Computed values

With MACE-MPA-0 (machine-learned potential), we obtain for monoclinic CrFe3N4 (Pc) (remark: without LO-TO splitting) a highest zone-center phonon frequency of 429 cm⁻¹.
Calculations on orthorhombic Hf3BN2 (Immm) with vdW-DF-cx yield a density of states within about 0.2 eV of the Fermi level of 0.234 states/eV per atom.
With HSEsol, we obtain for C4H20B4Cl2N2O6 (P-1) (at 1 GPa) a calculated band gap of 5.27 eV.
With r2SCAN, we obtain for tetragonal Au3Cu4Si (P4/mmm) a density of 12.88 g/cm³, a mean distance to the nearest neighbour of 2.633 Å and a shortest distance from Cu to its first shell of neighbours of 2.513 Å.
With HSE06, we obtain for Mn2AlB2 MAB phase (Cmmm) (+1.2% biaxial strain in the (001) plane) (remark: doubtful: the run may have ended in a false, metastable or unconverged electronic or spin state) a density of states within about 0.2 eV of the Fermi level of 0.107 states/eV per atom, a spin polarisation near the Fermi level of 93.60 %, a largest spin moment on one atom of 0.632 μB, an energy relative to the unstrained cell of 4.767 meV/atom and a mean in-plane stress, positive in tension of 7.099 GPa. In experiments on unstrained Mn2AlB2 (Cmmm), the ordered moment is 0.71 μB (for Mn, at 1.6 K, by neutron diffraction).
Calculations on an isolated sheet of Ge2SeTe (+1.5% uniaxial strain along a shortest lattice vector) with GLLB-SC yield a calculated smallest direct gap of 1.226 eV.
With r2SCAN, we obtain for cubic Mo12As3P (Fm-3) a density of states within about 0.4 eV of the Fermi level of 0.602 states/eV per atom.
Calculations on monoclinic Zr4Fe2Pt2SbAs3 (C2) (-1.5% biaxial strain in the (100) plane) with HSE06 yield a calculated smallest direct gap of 1.846 eV.
With SevenNet-l3i5 (machine-learned potential), we obtain for rhombohedral La2InTe (R-3m) (remark: doubtful: it relaxed to a cell whose proportions differ from the given one's by over 8%) a formation energy of -0.99 eV per atom.
Calculations on chalcopyrite AgAlSe2 (I-42d) (+1.6% uniaxial strain along [110]) with PET-OMat-S (machine-learned potential) yield a volume of 25.4 Å³ per atom. Measurements on unstrained AgAlSe2 (I-42d) find a volume of 23.83 Å³/atom (diffraction).
With PBEsol, we obtain for L10 PdHg (+4.5% shear strain between [100] and [001]) (remark: without LO-TO splitting) a highest zone-center phonon frequency of 175 cm⁻¹.
With HSE06, we obtain for orthorhombic K2PdBr3Cl (Amm2) a formation energy of -1.43 eV per atom.
Calculations on orthorhombic Fe3CoPt2Ni2 (Pmmm) with PET-OMat-S (machine-learned potential) yield a formation energy of -0.15 eV per atom.
With HSE06+D3, we obtain for rhombohedral C4Cl3CoO4Ge (R3) a mean electron effective mass of 2.75 electron masses.
Calculations on triclinic C14H14N4O6 (P-1) (+3% uniaxial strain along [100]) with HSE06+D3(BJ) yield a calculated smallest direct gap of 3.610 eV.
With TPSS, we obtain for HfVF6 (Fm-3m) a volume of 16.8 Å³ per atom. Measurements on it find a volume of 16.25 Å³/atom (diffraction).
With HISS+SOC, we obtain for PdAl (P213) a calculated band gap of 0.00 eV.
With PBEsol, we obtain for GaBP2 (P3m1) (-1.6% biaxial strain in the (11-20) plane) an energy relative to the unstrained cell of 6.158 meV/atom and a mean in-plane stress, positive in tension of -4.143 GPa.
With SG4, we obtain for TaNbW2 (Pmmm) (-1.5% biaxial strain in the (001) plane) a volume of 16.3 Å³ per atom.
Calculations on rhombohedral Ag3Mn3VS8 (R-3m) with HISS yield a density of states within about 0.4 eV of the Fermi level of 0.115 states/eV per atom, a spin polarisation near the Fermi level of 99.90 % and a largest spin moment on one atom of 4.226 μB.
Calculations on orthorhombic TiV2Ga3 (Cmmm) with MACE-MPA-0 (machine-learned potential) yield a formation energy of -0.30 eV per atom.
Calculations on orthorhombic PbCu2SiTe4 (I222) (on the lattice of BaCu2SiTe4) with HSE06 yield a calculated smallest direct gap of 1.171 eV and a median energy of the optical transitions of 3.670 eV.
Calculations on tetragonal Mg6ZnAl (P4/mmm) with PET-OMAD-S (machine-learned potential) yield a shear modulus (Hill average) of 20.77 GPa, a Young's modulus (Hill average) of 53.07 GPa, an elastic constant C11 of 60.07 GPa, an elastic constant C12 of 29.38 GPa, an elastic constant C13 of 29.64 GPa and an elastic constant C33 of 60.57 GPa.
Calculations on orthorhombic FeCoB2 (Pmc21) with PBEsol yield a formation energy of -0.45 eV per atom.
With HSE06, we obtain for rhombohedral PbBi2HfO6 (R3) a calculated band gap of 3.31 eV.
Calculations on rhombohedral Ba4Se3 (R-3m) with optB86b-vdW (remark: doubtful: it includes the strain energy of another functional's geometry) yield a formation energy of -1.78 eV per atom.
With PBEsol, we obtain for ZnC2N2S2 (C2/c) a formation energy of 0.14 eV per atom.
Calculations on monoclinic In2AlP2As (Cm) with HSE06 yield a calculated smallest direct gap of 1.706 eV and a hole mass (harmonic mean over directions) of 0.229 m_e.
With r2SCAN, we obtain for tetragonal SrMnAgP (P4/nmm) a volume of 20.6 Å³ per atom.
With r2SCAN, we obtain for Ga3AlBN5 (R3m) a lattice constant a of 3.063 Å, a lattice constant c of 37.49 Å, a density of 5.184 g/cm³ and a mean distance to the nearest neighbour of 1.809 Å.
With PET-OMat-S (machine-learned potential), we obtain for orthorhombic FeNi5 (Cmmm) (+4.5% uniaxial strain along [001], other dimensions held) an energy relative to the unstrained cell of 17.21 meV/atom and a uniaxial stress, positive in tension of 10.88 GPa.
Calculations on tetragonal MnFe4Co4Ni (P4mm) with SevenNet-l3i5 (machine-learned potential) yield a volume of 11.2 Å³ per atom.